| crystal | symmetry | case | theory | remark | result | expt. |
|---|---|---|---|---|---|---|
| Pt₂PdNiSi₄ | Pm | under biaxial strain of +2% in the (001) plane | PBE | - | electronic DOS in a window of about ±0.2 eV centered on the Fermi energy 0.242 states/eV per atom | - |
| PbGe₃ | P3m1 | - | r²SCAN+SOC | - | electronic DOS in a window of about ±0.2 eV centered on the Fermi energy 0.136 states/eV per atom | - |
| La2PdCuSb4 | P-4m2 | -3% biaxial strain in the (001) plane | PBEsol | - | electronic DOS in a window of about ±0.2 eV centered on the Fermi energy 0.475 states/eV per atom; strain-induced change in total energy 14.46 meV atom⁻¹; mean in-plane stress σ_∥ (positive = tensile) -3.316 GPa | - |
| ordered Sn₀.₁₂₅Si₀.₈₇₅ | P3m1 | +2% biaxial (0001) strain at constant perpendicular cell length | PBEsol | - | electronic DOS in a window of about ±0.2 eV centered on the Fermi energy 0.087 states/eV per atom; strain-induced change in total energy 10.77 meV atom⁻¹; mean in-plane stress σ_∥ (positive = tensile) 3.799 GPa | - |
| Cu₂ZnSiO₄ | P3̄m1 | - | PBEsol | - | electronic DOS in a window of about ±0.2 eV centered on the Fermi energy 0.365 states/eV per atom; largest single-site spin moment (m_max) 0.002 μB | - |
| FePd | Pm-3m | - | AM05 | not the ground state | electronic DOS in a window of about ±0.2 eV centered on the Fermi energy 1.537 states/eV per atom; average v_F 2.653 10⁵ m/s; spin polarization ratio near the Fermi energy -84.18 %; largest single-site spin moment (m_max) 3.036 μB | FePd (CuAu (L1_0) type, ordered, P4/mmm): ordered moment = 2.9 μB (for Fe, extrapolated to 0 K, neutron diffraction and magnetization) |
| RbAgF₃ | Pm3̄m | under uniaxial strain of +1% in the [111] direction | r2SCAN | - | electronic DOS in a window of about ±0.2 eV centered on the Fermi energy 0.283 states/eV per atom; strain-induced change in total energy 0.233 meV atom⁻¹; axial stress under uniaxial loading (tensile positive) 0.459 GPa | - |
| TiPtTe₄ | P2/m | P = 2 GPa | vdW-DF2 | - | electronic DOS in a window of about ±0.2 eV centered on the Fermi energy 0.528 states/eV per atom; spin polarization ratio near the Fermi energy 25.91 %; largest single-site spin moment (m_max) 0.212 μB | - |
| hcp Tc | P6₃/mmc | +2.4% uniaxial deformation along [11̄00], cell otherwise fixed | WC+SOC | - | electronic DOS in a window of about ±0.2 eV centered on the Fermi energy 1.022 states/eV per atom; average v_F 4.832 10⁵ m/s | - |
| SrCuNiAs₂ | I4̄m2 | under biaxial strain of +2.25% in the (110) plane | PBEsol | - | electronic DOS in a window of about ±0.2 eV centered on the Fermi energy 0.422 states/eV per atom; strain-induced change in total energy 5.328 meV atom⁻¹; mean in-plane stress σ_∥ (positive = tensile) 2.143 GPa | - |
| Li₃Cu₂Zn₃ | P4mm | - | PBE | - | electronic DOS in a window of about ±0.2 eV centered on the Fermi energy 0.306 states/eV per atom | - |
| SrNbNi₂Ga₂ | Imm2 | P = 0.5 GPa | optB88-vdW | - | electronic DOS in a window of about ±0.2 eV centered on the Fermi energy 0.686 states/eV per atom | - |
| Cu₄MgSn | P6̄m2 | P = 10 GPa | PBEsol | - | electronic DOS in a window of about ±0.2 eV centered on the Fermi energy 0.152 states/eV per atom | - |
| SbVBi2I2 | P-6m2 | on the lattice of SbTaBi2I2 | LDA | - | electronic DOS in a window of about ±0.2 eV centered on the Fermi energy 0.937 states/eV per atom; spin polarization ratio near the Fermi energy 3.93 %; largest single-site spin moment (m_max) 1.652 μB | - |
| D03 Fe₃Si | - | - | r2SCAN | - | electronic DOS in a window of about ±0.2 eV centered on the Fermi energy 0.665 states/eV per atom; average v_F 4.243 10⁵ m/s; spin polarization ratio near the Fermi energy -29.23 %; largest single-site spin moment (m_max) 2.607 μB | ordered moment = 1.2 μB (for Fe) |
| Cs₂AuInBr₆ | P4/mmm | - | PBEsol | - | electronic DOS in a window of about ±0.2 eV centered on the Fermi energy 0.093 states/eV per atom | - |
| Ti₃PtSi₄ | Pm | under uniaxial strain of -4.5% in the [001] direction | PBEsol | - | electronic DOS in a window of about ±0.2 eV centered on the Fermi energy 0.661 states/eV per atom; strain-induced change in total energy 9.528 meV atom⁻¹; axial stress under uniaxial loading (tensile positive) -4.330 GPa | - |
| ordered Sn₀.₅Ge₀.₂₅Si₀.₂₅ | Pmm2 | under biaxial strain of +1.5% in the (100) plane | PBE | - | electronic DOS in a window of about ±0.2 eV centered on the Fermi energy 0.076 states/eV per atom | - |
| TaNb3Se6 | Pm | - | r2SCAN | - | electronic DOS in a window of about ±0.2 eV centered on the Fermi energy 0.408 states/eV per atom | - |
| SrZnTaO4 | I4mm | on the lattice of SrZnRuO4 | revPBE | - | electronic DOS in a window of about ±0.2 eV centered on the Fermi energy 0.294 states/eV per atom | - |
| NaLiNbSe₂ | P3m1 | - | revTPSS | - | electronic DOS in a window of about ±0.2 eV centered on the Fermi energy 0.399 states/eV per atom | - |
| FeB | Pnma | -0.5% uniaxial strain along [001] | PBEsol | - | electronic DOS in a window of about ±0.2 eV centered on the Fermi energy 0.787 states/eV per atom; spin polarization ratio near the Fermi energy -77.73 %; largest single-site spin moment (m_max) 1.159 μB; strain-induced change in total energy 0.233 meV atom⁻¹; axial stress under uniaxial loading (tensile positive) -2.133 GPa | unstrained FeB (Pnma): ordered moment = 1.1 μB (for Fe, 4 K, magnetisation) |
| AgCuSn₂ | P3m1 | using the AgCuAl₂ cell parameters | PBE | - | electronic DOS in a window of about ±0.2 eV centered on the Fermi energy 0.364 states/eV per atom; average v_F 9.520 10⁵ m/s | - |
| NiSi₂ | Fm3̄m | - | PBE | - | electronic DOS in a window of about ±0.2 eV centered on the Fermi energy 0.304 states/eV per atom; average v_F 6.816 10⁵ m/s; intraband plasma frequency ω_p (isotropic average) 5.653 eV; direction-averaged ρλ 12.54 10⁻¹⁶ Ω m² | plasma energy = 4.6 eV (Drude fit to optical constants) |